Simulation summary

SnSi2C3 (space group Imm2) was studied in PET-OMAD-S (machine-learned potential), where its formation energy equals 0.13 eV per atom.
ZnSb2 (space group I4122) was studied in TM, where its mean atomic volume equals 26.3 Å³/atom.
Within SevenNet-l3i5 (machine-learned potential), Sr3Sc2O5Te (space group P4/mmm, No. 123) is found to have a mean atomic volume of 17.9 Å³/atom.
Within DFT-PBEsol, Cd3Mg2STe4 (space group R3m, No. 160) is found to have a θ_D^el of 175.0 K.
Within DFT-HSE06, Rh2CuAl (space group P4/mmm, No. 123) (remark: doubtful: it includes the strain energy of another functional's geometry) is found to have a formation energy of -0.66 eV per atom.
LaAlCl6 (space group Fm-3m) was studied in AM05, where its lowest zone-center optical phonon frequency (negative if imaginary) equals -52.38 cm-1.
Within AM05, Mo2Co3Ni (space group P-6m2, No. 187) is found to have a density of states within about 0.2 eV of the Fermi energy of 1.354 states/eV per atom, a spin polarisation of the electronic states near the Fermi level of -25.73 % and a maximum local spin moment of 1.182 Bohr magnetons.
SrCuGe3 (space group I4mm) (on the lattice of SrPtGe3) was studied in DFT-PBEsol, where its lowest zone-center optical phonon frequency (negative if imaginary) equals 90.84 cm-1.
Within DFT-HSE06, Ga2Al4P3As3 (space group P3m1, No. 156) is found to have a theoretical minimum direct band gap of 2.200 eV.
Na2PtIBr5 (space group P1, No. 1) was studied in rVV10, where its compression modulus equals 19 GPa.
TaRu3Ga2 (space group P4/mmm) was studied in HISS, where its lowest zone-center optical phonon frequency (negative if imaginary) equals 87.81 cm-1.
Within r2SCAN+D3(BJ), BeAg2SnTe3Se (space group P1, No. 1) is found to have a mean atomic volume of 28.3 Å³/atom.
Ti2GaGe3 (space group Amm2) (+0.8% biaxial strain in the (001) plane) was studied in DFT-r2SCAN, where its lowest zone-center optical phonon frequency (negative if imaginary) equals 100.8 cm-1.
WPtRu (space group P4/nmm, No. 129) was studied in DFT (LDA), where its mean atomic volume equals 14.5 Å³/atom.
Within MACE-MPA-0 (machine-learned potential), LiZn2ScO4 (space group I-42m, No. 121) is found to have a compression modulus of 101 GPa.
Within DFT-HSE06, BaSr4N2S2 (space group C2/m, No. 12) is found to have a theoretical minimum direct band gap of 1.766 eV.
Ti3MoC2N2 (space group Cmmm, No. 65) was studied in GFN1-xTB (tight binding) (remark: without LO-TO splitting), where its ω_max(Γ) equals 564 cm-1.
BaLaCu2Sn2 (space group P-3m1, No. 164) was studied in DFT-HSE06, where its density of states within about 0.2 eV of the Fermi energy equals 0.322 states/eV per atom.
Within DD-PBE0, BiSnSbTe4 (space group R3m, No. 160) is found to have a theoretical E_gap of 0.44 eV.
Within DFT-HSE06, VRu (space group P4/mmm, No. 123) is found to have a mean atomic volume of 13.1 Å³/atom. When VRu (P4/mmm) is measured, the volume is 13.55 Å³/atom (diffraction).
Mo5Pt3 (space group Cmmm, No. 65) (on the lattice of Nb5Pt3) was studied in DFT-PBEsol, where its density of states within about 0.2 eV of the Fermi energy equals 1.022 states/eV per atom.
two-layer pseudowollastonite (CaSiO3) was studied in DFT-r2SCAN, where its theoretical minimum direct band gap equals 5.494 eV.
Within DFT-HSE06, HfNbFe (space group Imma, No. 74) is found to have a mean atomic volume of 16.5 Å³/atom.
Within rVV10, Ta4Te5Se3 (space group Cm, No. 8) is found to have a mean atomic volume of 26.3 Å³/atom.